DFT results

Compound & Space group & Functional & Remark & Formation energy from the elements [eV/atom] & observed \\
\hline
NbSeTe & P1 & DFT-LDA & doubtful: it includes the strain energy of another functional's geometry & -0.6 & - \\
MgZnHg2Te4 & I-42m & optB88-vdW & - & -0.4 & - \\
BaTlO3 & Pm-3m & optB88-vdW & - & -1.6 & - \\
V2CrIr9 & P4/mmm & r2SCAN meta-GGA & - & -0.4 & - \\
YGa2 & I41/amd & GAM & - & -0.5 & YGa2 (P6/mmm): formation enthalpy = -204 kJ/mol (give or take 0.024, by direct synthesis calorimetry) \\
Nb2Sn & P63/mmc & GGA-PBEsol & - & -0.1 & - \\
TlBiS2 & R3m & HSE06 hybrid DFT & - & -0.4 & - \\
ZrSnS4 & P-4m2 & TPSS & doubtful: it includes the strain energy of another functional's geometry & -1.0 & - \\
ZnTiCl6 & Fm-3m & GGA-PBEsol & - & -1.3 & - \\
LaHgPb & P63mc & AM05 & - & -0.5 & - \\
LiIrS2 & P-3m1 & r2SCAN meta-GGA & - & -0.9 & - \\
PdHgIn4 & P4/mmm & r2SCAN meta-GGA & - & -0.2 & - \\
Zr5Al2C3 & R-3m & GGA-PBEsol & - & -0.8 & - \\
B2NP & Pmn21 & RPA@r2SCAN & - & -0.4 & - \\
TaMo3S8 & Imm2 & r2SCAN+D3(BJ)-ATM & doubtful: it includes the strain energy of another functional's geometry & -1.1 & - \\
Zr2Ta2NbRu & C2/m & SCAN & doubtful: it includes the strain energy of another functional's geometry & -0.3 & - \\